Calculations on Zn2SbBr (R3m, No. 160) with PBE+D3(BJ) yield a ρ_calc of 4.818 g cm⁻³, an average nearest-neighbor distance ⟨d_NN⟩ of 2.601 Å, a length of lattice vector a of 4.403 Å, a c-axis lattice parameter of 20.47 Å and an avg. NN distance at the Sb site (4 neighbors) of 2.552 Å. With LDA, we obtain for orthorhombic tridymite (SiO2) (C2221, No. 20) (under uniaxial strain of -2.4% in the [100] direction) a cell volume per atom of 12.9 Å^3/atom. Experiment gives unstrained SiO2 (C2221) a volume of 15.08 Å³/atom (diffraction). With PET-OMat-S (machine-learned potential), we obtain for ζ′-Au5Sn (-0.75% (0001) biaxial strain) a cell volume per atom of 18.8 Å^3/atom. Experiment gives unstrained Au5Sn (R32) a volume of 17.88 Å³/atom (diffraction). Calculations on SrHfBi2Sb2 (Aem2, No. 39) with PBEsol yield a formation enthalpy of -0.32 eV atom⁻¹. Calculations on PtRuGeSi (Pm) (on the lattice of PtNiGeSi) with PBEsol yield an average nearest-neighbor distance ⟨d_NN⟩ of 2.391 Å and an avg. NN distance at the Ru site (10 neighbors) of 2.590 Å. Calculations on Pd4AuCuSn2 (Amm2) with PBE (remark: doubtful: it includes the strain energy of another functional's geometry) yield a formation enthalpy of -0.32 eV atom⁻¹. With PBEsol, we obtain for Ba2TiVS6 (P-3m1, No. 164) a length of lattice vector a of 6.661 Å, a c-axis lattice parameter of 5.574 Å, a ρ_calc of 4.386 g cm⁻³ and an average nearest-neighbor distance ⟨d_NN⟩ of 2.562 Å. With rigid-ion Morse (force field), we obtain for ZnSiO3 (R3c, No. 161) a cell volume per atom of 8.9 Å^3/atom. When ZnSiO3 (C2/c) is measured, the volume is 11.05 Å³/atom (diffraction). With r2SCAN, we obtain for AlTaO4 (P-4m2) (at 8 GPa) a theoretical lowest direct band-gap energy E_dir of 3.504 eV. Calculations on HfS2 (P63mc, No. 186) with PBE+D3(BJ) (remark: doubtful) yield a c-axis lattice parameter of 11.65 Å. Calculations on ZnTe (F-43m) with PBE yield a conduction-band effective mass of 0.09 m_e. Experimentally, ZnTe (F-43m) has an electron mass of 0.122 m_e (cubic). With r2SCAN, we obtain for ZrFe6Ge6 (P6/mmm, No. 191) (+2.4% (11-20) biaxial strain) a total magnetic moment per atom of 1.15 μ_B/atom. Calculations on SrPd2As2 (I4/mmm, No. 139) with WC yield a density of electronic states g(E) within roughly 0.2 eV on either side of the Fermi level of 0.370 states/eV per atom. Calculations on fcc Nb with PBEsol (remark: doubtful) yield a ρ_calc of 8.528 g cm⁻³. As measured, Nb (Im-3m) has a density of 8.57 g/cm³ (at STP). With vdW-DF-C09, we obtain for Rb2IrF6 (P-3m1, No. 164) (remark: doubtful: it includes the strain energy of another functional's geometry) a formation enthalpy of -2.42 eV atom⁻¹. With PBEsol, we obtain for WC-type TaN a ρ_calc of 15.19 g cm⁻³, an average nearest-neighbor distance ⟨d_NN⟩ of 2.218 Å, a length of lattice vector a of 2.926 Å, a c-axis lattice parameter of 2.873 Å and an avg. NN distance at the Ta site (6 neighbors) of 2.218 Å. When it is measured, a = 2.936, c = 2.885 Å (B_h). When TaN (phase not stated) is measured, the density is 14.1 g/cm³ (X-ray density). Calculations on PdSi (P63/mmc, No. 194) with PBE yield a cell volume per atom of 15.9 Å^3/atom. Measurements on PdSi (Pnma) find a volume of 14.65 Å³/atom (diffraction). With PBE, we obtain for InAl2GaO6 (Cm, No. 8) a length of lattice vector a of 12.63 Å, a b-axis length of 3.111 Å, a c-axis lattice parameter of 5.890 Å, a ρ_calc of 4.912 g cm⁻³, an average nearest-neighbor distance ⟨d_NN⟩ of 1.840 Å and an angle between the a and c axes of the conventional cell of 102.4 degrees. Calculations on a two-dimensional structure of MoTe2 (biaxial strain ε_∥ = -0.5%) with Stillinger-Weber (force field) (remark: without LO-TO splitting) yield an ω_max(Γ) of 331 cm^-1. With r2SCAN, we obtain for MgZrO3 (Cm, No. 8) (-1.2% (001) biaxial strain) (remark: doubtful) a m_h* (harmonic average over directions) of 2.928 m_e. With r2SCAN+rVV10, we obtain for Rb3Ca2Cl7 (I4/mmm) a conduction-band effective mass of 0.45 m_e. Calculations on GaN with GFN1-xTB (tight binding) yield a lowest zone-center optical phonon frequency (negative if imaginary) of 97.14 cm^-1. With MS2, we obtain for AgBi2S3Br (P21/m, No. 11) ([100] axis strained by +2.4%, remaining dimensions unchanged) a conduction-band effective mass of 0.29 m_e. With PBE, we obtain for FePtCo (P3m1) a ρ_calc of 13.02 g cm⁻³, an average nearest-neighbor distance ⟨d_NN⟩ of 2.509 Å, a length of lattice vector a of 2.703 Å, a c-axis lattice parameter of 6.246 Å and an avg. NN distance at the Co site (12 neighbors) of 2.634 Å. Calculations on Pb5SnS4Se2 (C2/m) (+1.5% uniaxial strain along [010]) with PBE (remark: doubtful: the gap is so narrow that the bands may be inverted) yield a conduction-band effective mass of 0.13 m_e. With LDA, we obtain for CdMnTe2 (R3m, No. 160) (remark: not the ground state) a cell volume per atom of 31.5 Å^3/atom. Calculations on a two-dimensional structure of ordered W0.5Mo0.5O3 (biaxial strain ε_∥ = +1.5%) with PBEsol (remark: doubtful) yield an ionization potential of 8.27 eV. With GFN1-xTB (tight binding), we obtain for AlB3N4 (Pm) (+3.6% shear strain between [100] and [010]) a strain energy per atom of 5.709 meV per atom and a shear stress τ of 6.292 GPa. Calculations on AlVO2Se2 (Cmmm, No. 65) (lattice fixed to that of AlTaO2Se2) with PW91 yield a total magnetic moment per atom of 0.17 μ_B/atom. With PBE0, we obtain for 2H-SiC (P63mc, No. 186) (starting from the wurtzite structure) a theoretical E_gap of 3.90 eV. In experiments on it, the band gap is 3.33 eV (2H, indirect, exciton gap). Calculations on Sr2PbSnO6 (C2/m, No. 12) (+3% (001) biaxial strain) with optB88-vdW yield a strain energy per atom of 14.24 meV per atom and a half-trace of the in-plane stress tensor (compression negative) of 5.054 GPa. With HSE06, we obtain for Ga2AlAs3 (P3m1, No. 156) a theoretical E_gap of 1.61 eV.